{"compound": "V6Al16Pb7", "space_group": "Fm-3m", "method": "PBE", "total magnetic moment per atom [μB/atom]": 0.61}
{"compound": "RbLaSn2S6", "space_group": "P4/mmm", "method": "WC", "cell volume per atom [Å3/atom]": 25.3}
{"compound": "ZrTaNb4N6", "space_group": "C2/m", "system": "pressurized to 5 GPa", "method": "r2SCAN", "calculated E_g [eV]": 0.00}
{"compound": "Ta2NbMoCo8", "space_group": "P3m1", "method": "PW91", "DOS within ~0.4 eV of E_F [states/eV per atom]": 1.500, "spin polarisation in the vicinity of the Fermi level [%]": -9.27, "maximum site-projected spin moment [μB]": 0.937}
{"compound": "Ge2BiSb3Te8", "space_group": "Pm", "system": "ε_biax = +0.75% in the (001) plane", "method": "HSE06@PBE", "remark": "doubtful: the k-points may have missed a band edge, or a crossing of bands", "calculated E_g [eV]": 0.40}
{"compound": "LaZn", "space_group": "Pm-3m", "expt.": "formation enthalpy = -60 kJ/mol (give or take 0.053, at 298 K, by solution calorimetry in tin)", "method": "vdW-DF-C09", "E_form [eV atom⁻¹]": -0.29}
{"compound": "cubic SnTe", "system": "under uniaxial strain of +0.8% in the [110] direction", "expt.": "unstrained SnTe (Fm-3m): band gap = 0.3 eV (0 K)", "method": "r2SCAN", "remark": "doubtful: the gap is so narrow that the bands may be crossed or inverted", "calculated E_g^dir [eV]": 0.142}
{"compound": "EuPb3", "space_group": "P4/mmm", "method": "optB88-vdW+U", "calculated E_g [eV]": 0.00}
{"compound": "K2ClBr", "space_group": "R-3m", "method": "PET-OMat-S (machine-learned potential)", "cell volume per atom [Å3/atom]": 35.1}
{"compound": "Sc3Ga2AlN6", "space_group": "P3m1", "system": "ε_biax = -1.5% in the (0001) plane", "method": "PBE", "energy difference ΔE with respect to the unstrained lattice [meV per atom]": 4.763, "⟨σ_∥⟩ (tension positive) [GPa]": -3.991}
{"compound": "Sc2GaAlO6", "space_group": "P-6m2", "method": "GW (G₀W₀@PBE)", "calculated E_g [eV]": 5.36}
{"compound": "Hf2GeSiO8", "space_group": "I-4", "method": "MACE-MPA-0 (machine-learned potential)", "isotropic shear modulus μ (Hill approximation) [GPa]": 96.57, "aggregate Young's modulus Y (VRH) [GPa]": 253.2, "elastic tensor component C11 [GPa]": 411.2, "elastic tensor component C12 [GPa]": 168.0, "elastic tensor component C13 [GPa]": 140.4, "elastic tensor component C33 [GPa]": 312.8}